When tetragonal FeCo2Sn4 (I4/mmm) is calculated with BEEF-vdW, the magnetization M is 0.31 μ_B/atom. When orthorhombic PdO2F (C2221) (at the lattice parameters of NiO2F) is calculated with r²SCAN, the lowest optical-branch frequency at the BZ center (negative for an imaginary mode) is 160.8 cm-1. We ran HSE06+D3 on orthorhombic Sb2Se3 (Pnma) and found that its lowest optical-branch frequency at the BZ center (negative for an imaginary mode) is 15.10 cm-1. When HfZrH4 (P4/mmm) is calculated with GGA-PBEsol, the bulk modulus is 149 GPa. When monoclinic AlInF4 (C2/c) is calculated with HSE03+SOC, the CBM effective mass is 0.72 mₑ. When rhombohedral Na2SrPbCl6 (R3) is calculated with GGA-PBEsol, the lowest optical-branch frequency at the BZ center (negative for an imaginary mode) is 60.25 cm-1, the average ε_∞ is 3.062, the orientationally averaged refractive index in the long-wavelength limit is 1.750 and the optical birefringence (extraordinary minus ordinary) is -0.012. When triclinic CaWSeO3 (P1) is calculated with GGA-PBEsol, the volume per atom is 16.9 Å³/atom. When CuGaSeS (I212121) is calculated with GGA-PBEsol, the highest zone-center phonon frequency of the computed cell is 327.5 cm-1. We ran LDA on tetragonal AgHg2AlSe4 (I-42m) and found that its E_f is -0.39 eV per atom. We ran SevenNet-0 (machine-learned potential) on CdSn3TeSSe2 (Amm2) and found that its volume per atom is 28.4 Å³/atom. When rhombohedral Al4PAsSb2 (R3m) is calculated with SCAN0, the calculated min. direct gap is 2.149 eV. When Mo2Rh (Fd-3m) is calculated with HSE06 (remark: without LO-TO splitting), the highest Γ-point phonon frequency is 252 cm-1. When FrRb2TaO4 (I-42m) (-1% biaxial strain in the (001) plane) is calculated with r²SCAN, the cell parameter a is 6.760 Å, the length of lattice vector c is 8.335 Å, the mass density is 5.571 g/cc, the mean nearest-neighbour distance is 2.273 Å, the shortest Rb–neighbor distance in the first coordination shell is 2.741 Å and the maximum distance from Rb to its first-shell neighbors is 2.741 Å. When orthorhombic Ir2PtZn4 (Cmmm) is calculated with SevenNet-l3i5 (machine-learned potential), the E_f is -0.30 eV per atom. When delta-AuSn (P63/mmc) (+0.5% uniaxial strain parallel to [11-20]) is calculated with r²SCAN (remark: doubtful: the k-mesh, or the interpolation on it, may be too coarse), the intrinsic resistivity at 300 K is 11.9 μΩ·cm. Experiment gives unstrained AuSn (nickel arsenide structure, P63/mmc) a resistivity of 10 μΩ cm (298 K, approximate). When trigonal MgScHf (P3m1) is calculated with PET-MAD-S 1.6 (machine-learned potential), the E_f is 0.05 eV per atom. When monoclinic Sc2InAlN4 (Pm) (-1% uniaxial strain parallel to [010]) is calculated with r²SCAN, the cell parameter a is 5.264 Å, the b-axis lattice constant is 3.397 Å, the length of lattice vector c is 6.019 Å, the mass density is 4.439 g/cc, the mean nearest-neighbour distance is 1.998 Å and the shortest N–neighbor distance in the first coordination shell is 1.885 Å. When rhombohedral GaN (gallium nitride) (R3m) is calculated with GGA-PBEsol, the E_f is -0.58 eV per atom. When GaN (P63mc) is measured, the formation enthalpy is -100 kJ/mol, or -0.54 eV/atom. We ran OFR2 on orthorhombic SnGeSi (Imm2) (remark: doubtful: it relaxed to a cell whose proportions differ from the given one's by over 8%) and found that its calculated band gap is 0.00 eV. When SrHg2O3 (Immm) is calculated with GGA-PBEsol, the N(E) within ~0.2 eV of E_F is 0.219 states/eV per atom. When orthorhombic Sc4LiCu (Cmmm) is calculated with HSE06, the calculated band gap is 0.00 eV. We ran PET-OMAD-S (machine-learned potential) on tetragonal Cu2CaCl4 (P-42m) and found that its E_f is -1.20 eV per atom. When rhombohedral Y2PdTe (R3m) is calculated with PET-OMat-S (machine-learned potential), the bulk modulus is 61 GPa. When hexagonal HfNbCSn (P-6m2) is calculated with rev-vdW-DF2, the volume per atom is 16.4 Å³/atom. When monoclinic CaY3Pt4Mg2 (C2) is calculated with GGA-PBEsol, the E_f is -0.96 eV per atom. When monoclinic Sc4AsSb2Bi (P2/m) is calculated with PET-OMAD-S (machine-learned potential), the modulus of rigidity (Hill average) is 37.91 GPa, the Young's modulus (Voigt–Reuss–Hill average) is 96.86 GPa, the ν_H is 0.278, the longitudinal sound velocity v_l (polycrystalline) is 4.456 km/s, the polycrystalline shear wave velocity is 2.473 km/s and the Debye temperature Θ_D from the average sound velocity is 285.6 K. We ran HSE06 on rhombohedral KNa2Au3Sb2 (R-3m) and found that its E_f is -0.46 eV per atom. When orthorhombic K2Na2HfTe4 (C222) is calculated with GGA-PBEsol, the calculated band gap is 1.84 eV. We ran evGW@r2SCAN on rhombohedral BiScO3 (bismuth scandate) (R3c) and found that its calculated min. direct gap is 4.588 eV. When monoclinic LuWO4 (P2/c) (+1.6% (010) biaxial strain) is calculated with GGA-PBEsol, the volume per atom is 11.8 Å³/atom. We ran LDA on hexagonal PbO (lead(II) oxide) (P63/mmc) (at the lattice parameters of BaO) and found that its lowest optical-branch frequency at the BZ center (negative for an imaginary mode) is -208.2 cm-1. We ran r2SCAN+D4 on orthorhombic K3Na2AgTe3 (Amm2) and found that its hole effective mass (harmonic mean over directions) is 0.560 mₑ.